DFT results

PdCo2B in Pnma / MACE-MPA-0 (machine-learned potential) / volume 10.6 Å³/atom
AuAl in R-3m / DFT (PBEsol) / volume 16.6 Å³/atom
Ti in I4/mmm / GFN1-xTB (tight binding) / volume 18.5 Å³/atom; vs expt.: Ti (P63/mmc): volume 17.64 Å³/atom (diffraction)
HT-clinoenstatite MgSiO3, ε_biax = +3% in the (001) plane / DFT (PBE) / volume 11.6 Å³/atom; vs expt.: unstrained MgSiO3 (Pbca): volume 10.43 Å³/atom (diffraction)
TaReS2Te2 in P3m1 / PBE+D3(BJ) / volume 20.9 Å³/atom
CdZnSe2 in P3m1 / PBE+D4 / volume 25.6 Å³/atom
PbGe7 in P3m1 / PET-OMAD-S (machine-learned potential) / volume 24.9 Å³/atom
NaInRe2O8 in I-4 / DFT (r2SCAN) / volume 15.8 Å³/atom
Mg2CdZnS4 in P4mm / RPBE+D3+U / volume 18.1 Å³/atom
SnSi7 in Pm, ε_biax = +1% in the (001) plane / PET-OMat-S (machine-learned potential) / volume 22.4 Å³/atom
Ti5Te4 in I4/m / DFT (PBEsol) / volume 20.6 Å³/atom; vs expt.: volume 21.65 Å³/atom (diffraction)
Cu5Co3 in Im-3m / MACE-MPA-0 (machine-learned potential) / volume 11.7 Å³/atom
Pb2HfSnO6 in R3m / SevenNet-l3i5 (machine-learned potential) / volume 14.5 Å³/atom
GeSi13 in R3m, ε_biax = -1% in the (0001) plane / PET-OMAD-S (machine-learned potential) / volume 19.9 Å³/atom
HfZr2TaMo2 in Imm2, ε_biax = +3% in the (001) plane / DFT (PBEsol) / volume 19.5 Å³/atom
cotunnite-type PbBr2 / WC / volume 29.9 Å³/atom; vs expt.: volume 30.34 Å³/atom (diffraction)